1. WPb2 (P6_222), (0001) plane strained biaxially by +1%: DFT-PBEsol V/N 21.9 Å3/atom
2. HgMnSSe (P3m1): DFT-PBEsol (remark: not the ground state) V/N 24.9 Å3/atom
3. rubidium calcium fluoride (RbCaF3) (Pm-3m): DFT-PBEsol V/N 17.5 Å3/atom [expt.: volume = 17.56 Å³/atom (diffraction)]
4. TiMo2C3 (P-6m2), (0001) plane strained biaxially by +3%: DFT-PBE V/N 11.0 Å3/atom
5. HfSnO4 (P2_1/m), 60% unlike-species pairs, P21/m ordering: DFT (LDA) V/N 11.2 Å3/atom
6. Au5Bi (R32), +1.6% uniaxial strain along [1-100]: DFT-PBE V/N 20.0 Å3/atom
7. NaLiNb2O6 (R3): PET-OMAD-S+D3(BJ) (machine-learned potential) V/N 11.1 Å3/atom
8. ordered Ge0.25Si0.75O2 (P321), 50% unlike-species pairs, P321 ordering: MACE-MPA-0+D3(BJ) (machine-learned potential) V/N 16.2 Å3/atom